[LDA] alpha-cristobalite GeO2 (P41212): V/N = 14 A^3/atom [observed: GeO2 (P42/mnm): volume = 9.21 Å³/atom (diffraction)]